First-principles data

intermetallic MnCo5 [P4/mmm]; PBEsol (remark: doubtful); lowest zone-centre optic mode frequency (negative when imaginary) 126.9 cm⁻¹
copper indium disulfide (CuInS2) [R3m], (11-20) surface, 5.8 Å film; LDA (remark: doubtful: it includes the strain energy of another functional's geometry); specific surface energy 0.56 J m-2
intermetallic Ta4FeRh(101) slab [P4/mcc], 5.9 Å film; r2SCAN; specific surface energy 2.80 J m-2
LaYAsSb [R3m], (11-20) surface, 4.3 Å film; PBEsol; VBM depth below vacuum 4.14 eV
Mg6Ir [Cmcm], neutral Ir vacancy, 42-atom cell; r2SCAN; average outward movement of the atoms coordinating the defect site 0.081 Å; largest atomic shift in the host crystal 0.183 Å
vanadium nickel ruthenium silicide (V2NiRu7Si6) [Fmm2]; PET-OMat-S (machine-learned potential); formation energy -0.52 eV atom⁻¹
Sc4InAl2N7 [Cm]; r²SCAN-L; calculated largest gap near EF 1.180 eV; calculated occupied-unoccupied gap 1.180 eV
intermetallic La5Cu4Zn(101) slab [P4/mmm], 3.5 Å film; r²SCAN+rVV10; specific surface energy 1.23 J m-2
mercury(II) selenide (HgSe) [Pmn2_1], (100) surface, 3.9 Å film; PBEsol; VBM depth below vacuum 4.99 eV; vs measured: HgSe (F-43m): ionisation energy 5.8 eV (photoelectric threshold)
yttrium monoaluminate (YAlO3) [Pnma], substitutional Pd impurity at the Al site, 12.5% Pd; PBEsol; cell spin magnetic moment 1 Bohr magnetons; largest local spin magnetic moment μ_spin 0.548 Bohr magnetons
intermetallic Ta6W5Co [Immm]; PET-OMat-S (machine-learned potential); elastic-constant Debye temperature TD 285.7 K
Ca2Au6Sb, (10-10) film, about 11 Å thick (on the ordered crystal's own axes); PBEsol; vacuum work function 3.90 eV
scandium copper silver selenide (Sc3CuAg2Se6) [P-31m]; PBEsol; formation energy -1.08 eV atom⁻¹
AlB2-type yttrium diboride, substitutional Cr impurity at the Y site, 1 in 8; HSE06; energy of substitution 1.69 eV
intermetallic Ti2TaRu6Al3 [P-3m1]; PET-OMat-S (machine-learned potential) (remark: without LO-TO splitting); top zone-centre optical mode 311 cm⁻¹
lanthanum iron silicide (LaFeSi2) [P2_1/m]; r2SCAN; lattice parameter along the a axis 4.398 Å; unit-cell parameter b 4.088 Å; c 8.190 Å
PrNi4Cd [F-43m], Hg substituting for Cd, 1 in 4; r2SCAN (remark: doubtful: it includes the strain energy of another functional's geometry); energy of substitution -0.30 eV
mercury zinc oxide (HgZnO2) [I-42d], (110) surface, 3.5 Å film; HSE06; calculated minimum vertical band gap 3.413 eV
intermetallic YScIr(001) slab [Pnma], 8.6 Å film; r2SCAN; vacuum work function 3.01 eV
rhodium aluminum chloride (RhAlCl6), substitutional Co impurity at the Rh site in a sheet, 1 in 4; HSEsol; VBM depth below vacuum 8.14 eV
In6N2P3Sb [Pm], neutral N monovacancy (site 1 of 2), 24-atom cell, from the pure elements; optB88-vdW (remark: doubtful: it includes the strain energy of another functional's geometry); defect formation energy -0.11 eV
stephanite (Ag5SbS4), substitutional Ti impurity at the Sb site, 1 in 4; DSH; calculated largest gap near EF 1.722 eV; calculated occupied-unoccupied gap 1.722 eV; cell spin magnetic moment 1 Bohr magnetons; largest local spin magnetic moment μ_spin 0.742 Bohr magnetons; vs measured: undoped Ag5SbS4 (stephanite, Cmc21): band gap 1.62 eV (powder, diffuse reflectance spectroscopy)
magnesium cadmium sulfide (MgCdS2) [Pmc2_1], (010) surface, 7.0 Å film; HSE06; VBM depth below vacuum 7.02 eV
europium diselenide (EuSe2) [Immm]; r2SCAN (remark: doubtful: it includes the strain energy of another functional's geometry); formation energy -1.52 eV atom⁻¹
intermetallic TiPd4Al3(11-20) slab [R-3m], 4.3 Å film; HSE06; vacuum work function 4.66 eV
strontium lead oxide (Sr4PbO5) [I4], neutral antisite Sr on the Pb sublattice, 40-atom cell, from the pure elements; PBEsol; defect formation energy -3.33 eV
cesium lanthanum sulfide (CsLaS2) [R-3m]; HSE06; calculated largest gap near EF 3.358 eV; calculated occupied-unoccupied gap 3.358 eV
strontium zinc phosphide (Sr2ZnP2) [Ibam]; HSE06; formation energy -1.03 eV atom⁻¹
silver manganese oxide (AgMnO2) [C2/m]; r²SCAN+rVV10 (remark: not the ground state); net spin moment 1.00 μB/atom
Rh2TbB2C(100) slab [I4/mmm], 3.8 Å film; PBEsol; net spin moment 1.00 μB/atom
La8Ge3AsTe4 [R-3m], substitutional Se impurity at the Te site (site 2 of 2), 1 in 8; LDA (remark: doubtful: it includes the strain energy of another functional's geometry); energy of substitution -0.55 eV
intermetallic Rh5Ni, (110)-oriented slab, about 8 Å thick ({100} on the underlying cubic axes); optB88-vdW; vacuum work function 5.10 eV